At the PBEsol on HSE06 bands + spin-orbit coupling level, tetragonal PTO (-2% biaxial strain parallel to (001)) shows a μ$_p$ at 300 K (isotropic average) of 65.80 cm2/V·s, a ⟨μ$_h$⟩ in the strained plane (300 K) of 81.41 cm2/V·s and a mobility of holes along the normal to the strained plane at T = 300 K of 34.57 cm2/V·s.
At the DFT (PBEsol) level, rutile zinc difluoride (under an applied pressure of 9 GPa) shows a unit-cell parameter a of 4.586 Å, a unit cell dimension c of 3.093 Å, a mass per unit volume of 5.277 g/cm3, an average nearest-neighbour interatomic distance of 1.963 Å, a minimum distance from F to its nearest neighbors of 1.963 Å and a first-shell F bond distance (max.) of 2.008 Å. As measured, ZnF2 (C4 (rutile) type, P42/mnm) at ambient pressure has a = 4.73, c = 3.15 Å. As measured, ZnF2 (tetragonal, P42/mnm) at ambient pressure has a density of 4.9 g/cm³.
According to revPBE, zincblende zinc telluride (+1.6% biaxial strain parallel to (001)) has an E$_{strain}$ of 2.714 meV per atom and an average in-plane normal stress (+ tensile, − compressive) of 0.884 GPa.
According to DFT (PBEsol), alpha-LiAlO2 (R-3m) (-1.5% uniaxial strain along [0001]) has an average transverse strain of 0.104 %.
At the DFT (PBEsol) level, zincblende zinc(II) selenide (F-43m) (under an applied pressure of 1 GPa) shows a Voigt-Reuss-Hill Poisson ratio ν$_{VRH}$ of 0.321, a longitudinal sound speed in the polycrystalline material of 4.464 km/s, a polycrystalline transverse sound velocity of 2.294 km/s and a θ$_D$ from the mean sound velocity of 273.1 K. Measurements on ZnSe (F-43m) at ambient pressure find a longitudinal speed of sound of 4.37 km/s, a transverse speed of sound of 2.46 km/s and a Debye temperature of 276 K. Measurements on ZnSe (zinc blende, F-43m) at ambient pressure find a Poisson's ratio of 0.28.
At the DFT (PBEsol) level, Lu (P63/mmc) shows a volume of 27.5 Å³ per atom. As measured, it has a volume of 29.69 Å³/atom (diffraction).
According to r2SCAN meta-GGA, lutetium nickel borocarbide (I4/mmm) has a mean density of states in a window of roughly ±0.2 eV centred on E$_F$ of 0.474 states/eV per atom.
At the PBEsol+D3(BJ) level, ordered K$_2$Te$_{0.5}$Se$_{0.5}$ (P4/mmm) shows a volume of 37.7 Å³ per atom.
At the DFT (PBE) level, rhombohedral germanium monotelluride (-3% biaxial strain parallel to (0001), zero out-of-plane strain) shows an E$_{strain}$ of 18.17 meV per atom and an average in-plane normal stress (+ tensile, − compressive) of -3.699 GPa.
According to DFT (PBEsol), fcc platinum (ε_[110] = +4.5%, uniaxial) (remark: doubtful) has an e-ph coupling constant of 0.578 and a mean free path of electrons at 300 K of 6.136 nm. Experiment gives unstrained Pt (Fm-3m) an electron–phonon coupling constant of 0.6 (empirical, from tunnelling, Tc and specific heat).
At the DFT (PBEsol) level, B4 N1 P3 (P-43m) shows an effective mass of electrons of 0.44 m_0.
According to RPBE, zincblende indium(III) phosphide (-1.5% biaxial strain parallel to (001)) has a volume of 26.7 Å³ per atom. In the lab, unstrained InP (F-43m) shows a volume of 25.03 Å³/atom (diffraction).
At the r2SCAN+D3(BJ)-ATM level, Zr3NbN4 (P4/mmm) shows a volume of 11.7 Å³ per atom.
At the DFT (PBEsol) level, B1 lead(II) sulfide shows a volume of 25.7 Å³ per atom. When it is measured, the volume is 25.98 Å³/atom (200 K, diffraction).
At the r2SCAN meta-GGA level, Al2 Ge2 La1 (P-3m1) (ε_[0001] = +1%, uniaxial) shows a volume of 22.6 Å³ per atom. In the lab, unstrained Al2 Ge2 La1 (P-3m1) shows a volume of 22.43 Å³/atom (diffraction).
At the optB88-vdW level, La1 Pb2 Pd1 (P4/mmm) shows a volume of 27.3 Å³ per atom.